Calculated properties

According to SG4, cubic ZnPtCaSr (space group F-43m) (remark: without LO-TO splitting) has a highest phonon wavenumber at q = 0 (without LO–TO splitting) of 182 cm⁻¹.
At the GFN1-xTB (tight binding) level, hexagonal ordered Si0.5Sn0.5 (space group P-6m2) (-1% biaxial strain in the (0001) plane) shows an energy relative to the unstrained structure of 2.046 meV per atom and an average in-plane normal stress (+ tensile, − compressive) of -1.191 GPa.
At the vdW-DF2 level, trigonal MoTiSi2C4 (space group P3m1) shows a lowest zone-center optical phonon frequency (negative if imaginary) of 103.6 cm⁻¹.
At the HSE06 hybrid DFT level, AuLiF6 (space group R-3) shows a theoretical Eg^dir of 4.238 eV.
According to r2SCAN meta-GGA, Zn2PN3 (space group Cmc21) (+2% uniaxial strain along [100]) has an ε(0) of 10.7.
At the PET-OMat-S (machine-learned potential) level, orthorhombic W2HfN (space group Cmmm) shows a lowest zone-center optical phonon frequency (negative if imaginary) of 40.44 cm⁻¹.
At the r2SCAN meta-GGA level, monoclinic MgSbSeSI (space group C2/m) shows a CBM effective mass of 0.38 m_0.
At the r2SCAN meta-GGA level, CdZn4Te5 (space group R3m) shows a CBM effective mass of 0.11 m_0.
According to DFT (PBEsol), Ca2SiO4 (space group Fddd) has a volume of 13.0 Å³/atom. Experimentally, Ca2SiO4 (P21/c) has a volume of 12.37 Å³/atom (diffraction).
According to DFT (PBEsol), Ca2Au2SeTeF2 (space group P4mm) has an enthalpy of formation of -1.82 eV/atom.
At the r2SCAN50 level, Li3Au3H4F2 (space group Cm) shows a theoretical band gap of 4.36 eV.
At the DFT (PBEsol) level, tetragonal LiSrO2 (space group P4/mmm) shows an enthalpy of formation of -1.93 eV/atom.
According to HSE06 hybrid DFT, tetragonal silver aluminum disulfide (space group P4_2/m) has a lowest zone-center optical phonon frequency (negative if imaginary) of 43.98 cm⁻¹.
According to MACE-MPA-0+D3(BJ) (machine-learned potential), trigonal Ta3NaRb2O9 (space group P-3m1) has a lowest zone-center optical phonon frequency (negative if imaginary) of -41.51 cm⁻¹.
At the DFT-LDA level, monoclinic zinc tungstate (space group P2/c) (-2.4% uniaxial strain along [001]) shows a volume of 10.5 Å³/atom. Experiment gives unstrained ZnWO4 (P2/c) a volume of 11.07 Å³/atom (293 K, diffraction).
At the rev-vdW-DF2 level, rhombohedral Ge2Bi2Te5 (space group R3m) shows a volume of 33.2 Å³/atom.